Calculated properties

## Zn₅HgS₅Se (P3m1, no. 156)
GGA-PBEsol results
V/N: 21 Å³/atom

## Ca3Ag (P-6m2)
BEEF-vdW results
V/N: 37 Å³/atom

## Zn₂ZrMg (Fm3̄m, no. 225)
GGA-PBEsol results
resistivity ρ at 300 K: 15 μΩ·cm

## CoFeTiSi (F4̄3m, no. 216), under biaxial strain of +1.5% in the (001) plane
GGA-PBEsol results
remark: without LO-TO splitting
ω_max(Γ): 350 1/cm

## ZnSrO₂ (P3₁21, no. 152)
r²SCAN+D4 results
electron effective mass m*: 0.38 m₀

## Ga₂AgZr (P4/mmm, no. 123)
SevenNet-l3i5 (machine-learned potential) results
compression modulus: 93 GPa

## InPd₂W (P4/mmm, no. 123)
DFT-LDA results
V/N: 16 Å³/atom

## In₃Pd₂ (P3̄m1, no. 164), uniaxial [0001] strain of +2.4%
r²SCAN results
lowest zone-centre optic mode frequency (negative when imaginary): 90.58 1/cm

## Zr₂O (P3̄m1, no. 164)
HSE results
calculated E_gap: 0.0 eV

## Pd2Ag2Al (I4/mmm)
HSE results
V/N: 16 Å³/atom

## orthorhombic InS (Pnnm, no. 58)
GGA-PBEsol results
V/N: 23 Å³/atom
lab value: volume 23.29 Å³/atom (diffraction)

## BeMg₃H₄F₄ (C2, no. 5)
r²SCAN results
average bond length from Be to its 4 closest atoms: 1.502 Å
average bond length from Mg to its 4 closest atoms: 1.835 Å